How well do first-principles methods describe rucklidgeite (PbBi2Te4)?

Lattice constant a. Calculations give 4.535 Å with rVV10, 4.442 Å with r2SCAN+rVV10 and 4.471 Å with rev-vdW-DF2. Measurements give 4.441 Å (trigonal).

Bulk modulus. Calculations give 33 GPa with r2SCAN+rVV10. Measurements give 41.5 GPa (powder, synchrotron X-ray diffraction in a diamond anvil cell).

Density. Calculations give 7.49 g/cm³ with PBE, 7.768 g/cm³ with rev-vdW-DF2, 7.99 g/cm³ with vdW-DF-cx, 7.83 g/cm³ with vdW-DF3-opt2, 7.78 g/cm³ with r2SCAN+rVV10 and 7.85 g/cm³ with optB86b-vdW. Measurements give 7.93 g/cm³ (trigonal, X-ray density) and 7.92 g/cm³ (trigonal).

Band gap. Calculations give 0.44 eV with PBE, 0.47 eV with SCAN+rVV10, 0.93 eV with HSE06, 0.07 eV with HSE06 with spin-orbit coupling, 0.41 eV with WC, 0.42 eV with rVV10, 0.70 eV with r2SCAN, 0.54 eV with optB88-vdW, 0.42 eV with optB86b-vdW, 0.78 eV with sX-LDA, 0.39 eV with LDA, 0.79 eV with evGW0, 0.99 eV with DD-r2SCANH and 0.40 eV with vdW-DF-cx. In the lab it is 0.23 eV (an indirect gap, at 17 K, by angle-resolved photoemission, on a single crystal).

Lattice constant c. Calculations give 42.14 Å with rev-vdW-DF2, 42.75 Å with r2SCAN+rVV10 and 42.54 Å with rVV10. Measurements give 41.775 Å (powder X-ray diffraction) and 41.636 Å (X-ray diffraction).

Formation energy. Calculations give -0.276 eV/atom with rev-vdW-DF2, -0.278 eV/atom with vdW-DF3-opt2, -0.214 eV/atom with SCAN+rVV10, -0.289 eV/atom with PBE, -0.26 eV/atom with LDA, -0.277 eV/atom with rVV10, -0.281 eV/atom with optB86b-vdW, -0.266 eV/atom with vdW-DF-cx and -0.334 eV/atom with r2SCAN+rVV10. In the lab it is -150 kJ/mol, or -0.222 eV/atom (formation enthalpy).